formula; space group; system; functional; remark; result; expt.
CaMg2Rh; No. 62; neutral Rh vacancy defect (VRh), cell size N_atoms = 32; r²SCAN; -; electronic density of states near the Fermi level (within about 0.4 eV) 0.490 states/eV per atom; -
VWGeSi3; P4mm; -; HSE; -; calculated E_g 0.00 eV; -
quadruple perovskite LaFe4Cu3O12; -; neutral Cu vacancy defect (VCu), cell size N_atoms = 40; r²SCAN; doubtful; "electronic density of states near the Fermi level (within about 0.4 eV) 0.224 states/eV per atom; DOS spin polarization near E_F 18.80 %; total spin moment per cell 26.85 μ_B; maximum atom-resolved spin moment 3.248 μ_B"; -
MgLa2Al; P4/mmm; -; r²SCAN+SOC; -; electronic density of states near the Fermi level (within about 0.4 eV) 0.760 states/eV per atom; -
Ga6AlSb7; No. 44; In-for-Ga substitution (InGa) (site 2 of 3), 1 in every 12 substituted; r²SCAN; -; "cell length a 4.367 angstrom; unit-cell edge length b 30.52 angstrom; c-axis lattice parameter 6.164 angstrom; ⟨d⟩ from the doped site to its 4 NNs 2.796 angstrom; volume change per atom 1.475 %"; -
RhTeCl; No. 12; -; r²SCAN+D3(BJ); -; "cell length a 13.02 angstrom; unit-cell edge length b 3.667 angstrom; c-axis lattice parameter 6.663 angstrom; ρ_calc 6.332 g/cc; mean distance to the closest neighbouring atom 2.530 angstrom; lattice parameter β (conventional cell) 118.7 degrees"; b = 3.64 Å (X-ray diffraction, on the paper's own axes)
GdScO3; No. 11; (0 1 0)-oriented surface, 7.7 Å thin film; HSE12s; -; maximum atom-resolved spin moment 6.943 μ_B; -
Cs2MgMnCl6; No. 139; Br-for-Cl substitution (BrCl), 1 in every 18 substituted; HSE12; -; "calculated largest E_g near the Fermi energy 5.083 eV; calculated energy gap between occupied and unoccupied states 5.083 eV; total spin moment per cell 15 μ_B; maximum atom-resolved spin moment 4.670 μ_B"; -